Q: What does r2SCAN give for GaB2P3 (P3m1, no. 156) (at 4 GPa) (remark: without LO-TO splitting)?
A: The highest zone-center phonon is 787 cm-1.

Q: What does PBEsol+D3(BJ) give for InAl2N3 (P3m1, no. 156) (+1.5% uniaxial strain along [0001])?
A: The calculated smallest direct gap is 1.122 eV.

Task: estimate the r2SCAN+rVV10 result for TiZrTaSe6 (P3m1, no. 156) (+1.5% biaxial strain in the (0001) plane, other dimensions held).
Answer: lowest optical phonon at the zone centre (negative if imaginary) 20.19 cm⁻¹

Q: What does HSEsol give for Ba3AsCl3 (Pm-3m)?
A: The calculated smallest direct gap is 1.572 eV.

Q: What does HSE06 give for AuGa2AlAs4 (I-42m)?
A: The lowest optical phonon at the zone centre (negative if imaginary) is 54.06 cm⁻¹.

Q: What does PBEsol give for Ir4NiAu (P4/mmm, no. 123)?
A: The elastic constant C33 is 366.6 GPa, the elastic constant C44 is 135.4 GPa, the Poisson's ratio (Hill average) is 0.307, the longitudinal speed of sound in a polycrystal is 4.823 km/s, the transverse speed of sound in a polycrystal is 2.544 km/s and the elastic Debye temperature is 351.3 K.

Task: estimate the LDA result for W2IrPt (Cmmm, no. 65) (remark: doubtful).
Answer: mean Fermi velocity 4.772 10⁵ m/s

Q: What does WC give for bismuth selenide (Bi2Se3) (P21/m, no. 11)?
A: The volume is 30 Å³/atom.
Measurements on Bi2Se3 (R-3m) find a volume of 28.38 Å³/atom (diffraction).